Calculated properties

monocalcium aluminate (CaAl2O4) in #14, Mg_Al defect
functional: the study of a defect (r²SCAN, along one configuration coordinate)
FWHM of the defect emission band at 300 K: 0.77 eV
Huang–Rhys parameter S of the defect center: 21.8

24R-silicon carbide in #160
functional: r²SCAN+rVV10
average volume per atom: 10.3 Å³ per atom
observed: volume = 10.37 Å³/atom (24-layer polytype, diffraction)

MgZn4Te5 in #156
functional: r²SCAN+rVV10
flatness of the Wulff polyhedron: 1

Pd2Zn in Pnma
functional: r²SCAN
ρ_calc: 10.75 g/cm3
energy relative to the most stable decomposition products: -22 meV per atom
cohesive energy (E_coh): 3.70 eV/atom
density of states at the Fermi energy: 0.23 per eV per atom